DFT results

compound & symmetry & system & theory & remark & result & experiment \\
\hline
rhombohedral Zn$_{2}$Cr$_{3}$GaSe$_{8}$ & R$\bar{3}$m & neutral Va$_\text{Se}$ center (next to 2 Cr, 1 Ga and 1 Zn), 28-atom cell & hybrid DFT (HSE06) & not the ground state; doubtful: the moment doesn't fit the electron count, so bands are partly filled on this k-mesh & calculated widest band gap in the vicinity of the Fermi level 0.249 eV; calculated HOMO-LUMO gap 0.000 eV; net μ$_{spin}$ per cell 19.75 μB; maximum local spin moment 3.596 μB & - \\
1T-HfS$_{2}$ & - & Ru$_\text{Hf}$ center, 1 in 9 & DFT (r2SCAN) & doubtful: the run may have ended in a false, metastable or unconverged electronic or spin state & calculated widest band gap in the vicinity of the Fermi level 0.844 eV; calculated HOMO-LUMO gap 0.000 eV & undoped HfS2 (P-3m1): band gap 1.9 eV \\
tetragonal MgAl$_{2}$O$_{4}$ & I4$_{1}$/amd & Ag$_\text{Al}$ center, 1 in 8 & B3LYP & doubtful: the moment doesn't fit the electron count, so bands are partly filled on this k-mesh & calculated widest band gap in the vicinity of the Fermi level 3.485 eV; calculated HOMO-LUMO gap 0.000 eV; net μ$_{spin}$ per cell 1 μB; maximum local spin moment 0.380 μB & - \\
rhombohedral YWN$_{3}$ & R3c & neutral Y$_\text{W}$ center, 40-atom cell & DD-r2SCANH & - & calculated widest band gap in the vicinity of the Fermi level 1.222 eV; calculated HOMO-LUMO gap 0.691 eV; net μ$_{spin}$ per cell 3 μB; maximum local spin moment 0.466 μB & - \\
RbK2TeH & P4/mmm & - & hybrid DFT (HSE06) & - & calculated widest band gap in the vicinity of the Fermi level 3.510 eV; calculated HOMO-LUMO gap 3.510 eV & - \\
triclinic MgSb$_{2}$P$_{2}$O$_{10}$ & P1 & - & optB88-vdW & - & calculated widest band gap in the vicinity of the Fermi level 2.756 eV; calculated HOMO-LUMO gap 2.756 eV & - \\
monoclinic ordered AlP$_{0.625}$As$_{0.375}$ & Cm & - & SCAN+rVV10 & - & calculated widest band gap in the vicinity of the Fermi level 2.062 eV; calculated HOMO-LUMO gap 2.062 eV & - \\
triclinic Fe$_{3}$Al$_{2}$Si$_{3}$ & P$\bar{1}$ & C$_\text{Si}$ center (7-fold site), 16.7% C & hybrid DFT (HSE06) & - & calculated widest band gap in the vicinity of the Fermi level 1.255 eV; calculated HOMO-LUMO gap 1.255 eV & undoped Fe3Al2Si3 (P-1): band gap 0.18 eV (polycrystal, Arrhenius plot of resistivity) \\
BaGeP2 & I-42d & neutral Ge-on-P antisite, 32-atom cell & DFT (LDA) & - & calculated widest band gap in the vicinity of the Fermi level 0.228 eV; calculated HOMO-LUMO gap 0.000 eV & - \\
cubic SnS$_{2}$ & Fd$\bar{3}$m & Mg$_\text{Sn}$ center, 25% Mg & DFT-PBEsol & - & calculated widest band gap in the vicinity of the Fermi level 0.840 eV; calculated HOMO-LUMO gap 0.000 eV & undoped SnS2 (P-3m1): band gap 2.2 eV (298 K, direct) \\
monoclinic LiCaGaN$_{2}$ & P2$_{1}$/c & - & DD-RSH-CAM & - & calculated widest band gap in the vicinity of the Fermi level 4.003 eV; calculated HOMO-LUMO gap 4.003 eV & - \\
triclinic PbCdS$_{2}$ & P1 & Zn$_\text{Cd}$ center (site 3 of 3), 1 in 6 & DFT-PBEsol & - & calculated widest band gap in the vicinity of the Fermi level 0.818 eV; calculated HOMO-LUMO gap 0.818 eV & - \\